First-principles data

Mn3Ir4Ga (No. 47), point defect V_Ga⁰, 32-atom cell, chemical potentials of the pure elements
functional: PBEsol
remark: doubtful
E_form: 3.19 eV

Ta2C (tantalum hemicarbide) (No. 162), (10-10) facet, 10.9 Å thick film
functional: HSE06
density of states N(E) averaged over approximately EF ± 0.2 eV: 0.345 states/eV per atom

Al2Te2ClI (No. 8), point defect Hg_Al (next to 1 Cl), sublattice concentration 1/12
functional: v2-sregTM
net spin magnetisation per cell: 1.009 μ_B
maximum atom-resolved spin moment: 0.358 μ_B

HfSnS4 (No. 26), nanosheet, 3 ML
functional: r2SCAN+D3(BJ)
electron affinity χ: 6.21 eV

In (indium) (No. 213), (001) facet, 8.1 Å thick film
functional: GAM
calculated band gap: 0.00 eV
expt.: bulk In (I4/mmm): band gap 0 eV (a metal, no gap)

Zr2Ti3C5 (No. 71), point defect Sc_Ti (site 2 of 2), sublattice concentration 1/15
functional: r2SCAN+SOC
density of states N(E) averaged over approximately EF ± 0.4 eV: 0.151 states/eV per atom

Sc5CoNi4 (P4/mmm)
functional: HSE06
calculated band gap: 0.00 eV

Ni3Si (Pm-3m), Au substituting for Si, 1 in 8
functional: MS0
substitutional energy: 2.76 eV

Bi2O2Se (C2/c), (001) surface, 5.7 Å film
functional: LDA
electron affinity χ: 4.56 eV

MgSc2Ge2 (No. 127)
functional: LDA
calculated band gap: 0.00 eV

Rb5RhSeO2 (No. 123)
functional: HSE06
calculated widest gap in the density of states around EF: 2.660 eV
calculated E_gap (HOMO-LUMO): 2.660 eV
maximum atom-resolved spin moment: 1.469 μ_B

Zr4SnSe5Te5 (No. 156), point defect Sb_Te (site 5 of 5), sublattice concentration 1/15
functional: LDA
density of states N(E) averaged over approximately EF ± 0.4 eV: 0.318 states/eV per atom